First-principles data

Q: What does optB88-vdW give for a sheet of NbWSSe3 (Pmn21) (3 layers) (remark: doubtful)?
A: The vacuum work function is 5.79 eV.

Q: What does r2SCAN+SOC give for a (001)-oriented Y3Cu4Si2 surface (C2/m, monoclinic) (7.7 Å thick film)?
A: The average DOS within approximately ±0.2 eV of the Fermi level is 0.472 states/eV per atom.

Task: estimate the PBEsol result for a (101)-oriented Ti3RuZn2 surface (P4/mmm, tetragonal) (8.8 Å thick film).
Answer: average DOS within approximately ±0.2 eV of the Fermi level 0.887 states/eV per atom

Task: estimate the PBEsol result for a tellurium substitutional on sulfur (Te(S)) (site 2 of 3) in α′-Ga2S3 (Cc, monoclinic) (sublattice concentration 1/18).
Answer: theoretical largest spacing between adjacent energy levels near the Fermi level 1.031 eV and theoretical E_LUMO − E_HOMO 1.031 eV
In experiments on undoped Ga2S3 (monoclinic, Cc), the band gap is 3.05 eV (single crystal, 300 K, thermoreflectance).

Task: estimate the r2SCAN+rVV10 result for NaNiAsO4 (R-3).
Answer: maximum atom-resolved spin moment 1.686 Bohr magnetons

Q: What does EAM (force field) give for Co3PtNi3 (P63/m)?
A: The C44 is 61.22 GPa, the Poisson's ratio (Voigt–Reuss–Hill average) is 0.344, the polycrystalline P-wave velocity is 4.950 km s⁻¹, the vt (polycrystal) is 2.414 km s⁻¹ and the Debye temperature ΘD from the average sound velocity is 359.8 K.

Q: What does PBEsol give for the (010) surface of Li3TaO4 (C2/m) (6.1 Å film)?
A: The theoretical band gap is 4.32 eV.
Experimentally, bulk Li3TaO4 (alloy, Fm-3m) has a band gap of 4.65 eV.

Q: What does HSE06 give for a neutral rhodium vacancy (V(Rh)) in TaRh2Ni (P4/mmm, tetragonal) (32-atom supercell, elemental reference states) (remark: doubtful: it includes the strain energy of another functional's geometry)?
A: The ΔEf is 2.60 eV.

Q: What does HSE06 give for a lead substitutional on zinc (Pb(Zn)) in 2H-ZnSe (sublattice concentration 1/18)?
A: The substitution energy E_sub is 1.75 eV.

Q: What does r²SCAN give for a neutral antimony vacancy (V(Sb)) (site 2 of 4) in ordered Sb2Se0.5Te2.5 (Imm2, orthorhombic) (30-atom supercell, elemental reference states) (remark: doubtful: the cells may differ in a second way, such as a distortion that only some of them made, so their differences needn't come from the stated change)?
A: The ΔEf is -0.91 eV.

Q: What does r²SCAN give for a (100)-oriented LaPd2GaGe surface (P4/nmm, tetragonal) (4.3 Å thick film)?
A: The surface energy σ is 1.19 J m⁻².

Q: What does PBEsol give for a neutral Li interstitial in Ba2ScBiO6 (R-3) (30-atom cell) (remark: doubtful: the moment doesn't fit the electron count, so bands are partly filled on this k-mesh)?
A: The net magnetic moment of the simulation cell (spin only) is 0.634 Bohr magnetons and the maximum atom-resolved spin moment is 0.102 Bohr magnetons.

Task: estimate the PBEsol+SOC result for a bromine substitutional on tellurium (Br(Te)) in Zr2BTe (P6_3/mmc, hexagonal) (12.5% Br-doped).
Answer: average DOS within approximately ±0.4 eV of the Fermi level 0.441 states/eV per atom

Q: What does HSE06 give for a selenium substitutional on arsenic (Se(As)) (next to 1 Ca, 3 Y and 2 Zr) in CaY2ZrAs4 (P2/m, monoclinic) (sublattice concentration 1/16)?
A: The average DOS within approximately ±0.4 eV of the Fermi level is 0.117 states/eV per atom.

Task: estimate the LDA result for SnAs (R3m, rhombohedral).
Answer: V/N 27.0 A^3/atom

Q: What does r²SCAN give for a (110)-oriented ordered HgS0.5Se0.5 surface (I-42d, tetragonal) (6.4 Å thick film)?
A: The theoretical band gap is 1.02 eV.

Task: estimate the HISS result for an aluminum substitutional on germanium (Al(Ge)) in Ni5Ge3 (P6_3/mcm, hexagonal) (sublattice concentration 1/12).
Answer: average DOS within approximately ±0.4 eV of the Fermi level 0.236 states/eV per atom

Q: What does EV93 give for the (010) surface of Au6Ag5Sn (C2/m) (4.4 Å film) (remark: doubtful)?
A: The average DOS within approximately ±0.2 eV of the Fermi level is 0.388 states/eV per atom.

Q: What does GAM give for the (010) surface of Au4Cu5Zn (C2/m) (5.8 Å film)?
A: The theoretical band gap is 0.00 eV.

Task: estimate the PBEsol result for a neutral barium vacancy (V(Ba)) in Ba2Ag3In4Ga (P-4m2, tetragonal) (30-atom supercell, elemental reference states) (remark: doubtful: it relaxed to a cell whose proportions differ from the given one's by over 8%).
Answer: ΔEf 3.22 eV

Task: estimate the LDA result for BaSr2Ag6 (P6/mmm) (remark: doubtful: it includes the strain energy of another functional's geometry).
Answer: E_f -0.22 eV/atom

Task: estimate the HSE06 result for a gold substitutional on germanium (Au(Ge)) in rutile GeO2 (sublattice concentration 1/16).
Answer: unit cell dimension a 4.448 Å, c-axis lattice parameter 2.874 Å and relative change in volume per atom 2.184 %

Q: What does HSE06 give for a neutral oxygen vacancy (V(O)) in Sr2OPo (P4/nmm, tetragonal) (32-atom simulation cell)?
A: The theoretical largest spacing between adjacent energy levels near the Fermi level is 1.945 eV, the theoretical E_LUMO − E_HOMO is 0.156 eV, the net magnetic moment of the simulation cell (spin only) is 0.000 Bohr magnetons and the maximum atom-resolved spin moment is 0.000 Bohr magnetons.

Task: estimate the rVV10 result for a sheet of Hf2ZrS4Se2 (C2, monoclinic) (layer count 3).
Answer: directional harmonic mean hole mass ⟨1/mh*⟩⁻¹ 0.266 m0

Q: What does HSE06 give for a (11-20)-oriented Mo3Ru2Ni surface (P-6m2, hexagonal) (5.4 Å thick film)?
A: The theoretical band gap is 0.00 eV.

Q: What does SevenNet-0 (machine-learned potential) give for V3CrRh20 (Fmm2)?
A: The incompressibility is 244 GPa.

Task: estimate the r2SCAN+D4 result for a (001)-oriented Ca3Cu4Ga4 surface (I-43m, cubic) (11.1 Å thick film).
Answer: surface energy σ 1.43 J m⁻²

Q: What does r2SCAN+rVV10 give for a (010)-oriented ScTaCo2Bi2 surface (Pmn2_1, orthorhombic) (8.6 Å thick film) (remark: doubtful: the gap is so narrow that the bands may be crossed or inverted)?
A: The theoretical band gap is 0.12 eV.

Q: What does HSE06 give for a vanadium substitutional on tantalum (17-fold site) in Ta5Si3N (P6_3/mcm, hexagonal) (10% V-doped)?
A: The average DOS within approximately ±0.4 eV of the Fermi level is 0.296 states/eV per atom.

Q: What does rVV10 give for MnNiS4 (C2/m, monoclinic)?
A: The E_f is -0.52 eV/atom.

Task: estimate the PBEsol result for HfZrMoIr (F-43m).
Answer: incompressibility 200 GPa

Q: What does PBEsol give for a gold substitutional on palladium (Au(Pd)) in VPd12 (Im-3, cubic) (sublattice concentration 1/24)?
A: The average DOS within approximately ±0.4 eV of the Fermi level is 1.207 states/eV per atom.